Calculations on a sheet of TlGaSeTe (space group P63mc) (1 layer) with PBE+D3+SOC (remark: doubtful: the gap is so narrow that the bands may be crossed or inverted) yield a calculated Eg (direct) of 0.085 eV.

Calculations on the (11-20) surface of wurtzite AlSb (space group P63mc) (4.4 Å film) with HSE06@PBE yield a calculated Eg (direct) of 2.163 eV. Experiment gives bulk AlSb (F-43m) a smallest direct gap of 2.22 eV (300 K).

Calculations on SnGeSSe3 (space group No. 6) with r²SCAN+D3(BJ) yield a calculated Eg (direct) of 0.573 eV.

With DFT-PBEsol, we obtain for the (001) surface of AgReO4 (space group I41/a) (5.7 Å film) a calculated Eg (direct) of 2.072 eV.

Calculations on the (11-20) surface plane of Al2AsBi (space group No. 160) (4.2 Å film) with DFT-HSE06 yield a calculated Eg (direct) of 2.308 eV.

With HSE06@PBE, we obtain for a sheet of AgP2BiSe6 (space group R-3) (1 layer) a calculated Eg (direct) of 2.561 eV. Measurements on AgP2BiSe6 (R-3) find a smallest direct gap of 1.67 eV (at 20 K, by thermoreflectance, on a thin flake).

Calculations on the (010) surface plane of ordered AlP0.25As0.75 (space group No. 8) (6.0 Å film) with DFT-PBEsol yield a calculated Eg (direct) of 1.028 eV.

Calculations on the (11-20) surface plane of Al2GaAs3 (space group No. 156) (8.0 Å film) with HSE06@PBE yield a calculated Eg (direct) of 2.072 eV.

Calculations on the (100) surface plane of AlB2N3 (space group No. 44) (8.2 Å film) with HSEsol yield a calculated Eg (direct) of 3.948 eV.

Calculations on the (010) surface plane of Ga3As2Sb (space group No. 44) (12.3 Å film) with DFT-PBEsol yield a calculated Eg (direct) of 0.648 eV.

With RPBE, we obtain for a (10-10)-oriented slab of CdSe (about 15 Å thick) a calculated Eg (direct) of 1.183 eV.

With rSCAN, we obtain for NaYS2 (space group R-3m) a calculated Eg (direct) of 3.521 eV.

Calculations on the (101) surface plane of Bi2O2Se (space group No. 139) (11.2 Å film) with HSE06@PBE yield a calculated Eg (direct) of 2.204 eV.

With DFT-HSE06, we obtain for the (010) surface of HfZrO4 (space group P21/m) (3.6 Å film) a calculated Eg (direct) of 5.368 eV.

Calculations on the (110) surface plane of β-cristobalite SiO2 (space group No. 122) (5.3 Å film) with HSEsol yield a calculated Eg (direct) of 5.942 eV. Experimentally, bulk SiO2 (P42/mnm) has an optical gap of 8.75 eV (single crystal, 290 K, optical absorption threshold).

With PBE0@PBE, we obtain for ordered In0.5Ga0.5N (space group No. 8) a calculated Eg (direct) of 2.095 eV. Experimentally, In0.5Ga0.5N (alloy, wurtzite, P63mc) has a band gap of 1.75 eV (film, 295 K, optical absorption).

Calculations on the (11-20) surface of Sn2GeSi (space group R3m) (6.5 Å film, hydrogen-capped) with DFT-PBE yield a calculated Eg (direct) of 1.348 eV.

With DFT-r2SCAN, we obtain for the (010) surface of Sc2TiSiO7 (space group Cm) (13.0 Å film) a calculated Eg (direct) of 4.288 eV.

Calculations on BaCl2 (space group P-62m) with HSE06@PBE yield a calculated Eg (direct) of 5.832 eV.

With HSE06@PBE, we obtain for the (11-20) surface plane of YSeH (space group No. 187) (3.8 Å film) a calculated Eg (direct) of 1.987 eV.

With HSE06@PBE, we obtain for the (010) surface of GaAlAs2 (space group Cm) (6.0 Å film) a calculated Eg (direct) of 1.033 eV.

With DFT (LDA), we obtain for an atomically thin sheet of 2H-WSSe (3 layers) a calculated Eg (direct) of 0.667 eV. In the lab, WSSe (alloy, P63/mmc) shows an optical gap of 1.77 eV (1 layer, micro-photoluminescence peak).

Calculations on the (10-10) surface plane of wurtzite GaAs (space group No. 186) (10.4 Å film) with HSE06@PBE yield a calculated Eg (direct) of 1.657 eV. As measured, bulk GaAs (zincblende, F-43m) has a band gap of 1.42 eV (300 K, spectroscopic ellipsometry).

With DFT-PBE, we obtain for the (11-20) surface plane of Al2CaGe2 (space group No. 164) (4.2 Å film) a calculated Eg (direct) of 0.904 eV.

With HSE06@PBE, we obtain for an atomically thin sheet of AlCl3 (space group No. 12) (2 layers) a calculated Eg (direct) of 6.931 eV.

With DFT-PBEsol, we obtain for the (001) surface plane of monoclinic WZnO4 (10.0 Å film) a calculated Eg (direct) of 3.204 eV.

Calculations on the (11-20) surface of CdZn2Te3 (space group P3m1) (8.9 Å film) with HSE06@PBE yield a calculated Eg (direct) of 2.291 eV.

Calculations on the (11-20) surface plane of GaAl3As3Bi (space group No. 160) (8.3 Å film) with DFT-HSE06 yield a calculated Eg (direct) of 1.730 eV.

With HSE06@PBE, we obtain for the (11-20) surface plane of ordered Cd0.5Zn0.5Te (space group No. 156) (6.8 Å film) a calculated Eg (direct) of 2.579 eV.

With DFT (LDA), we obtain for a (001)-oriented slab of CsI (about 8 Å thick) a calculated Eg (direct) of 3.872 eV.

Calculations on ordered Mg0.5Cd0.5Te (space group No. 156) with HSE06@PBE yield a calculated Eg (direct) of 1.946 eV.

With DFT (LDA), we obtain for the (11-20) surface plane of Cd2AsCl (space group No. 156) (9.0 Å film) a calculated Eg (direct) of 0.647 eV.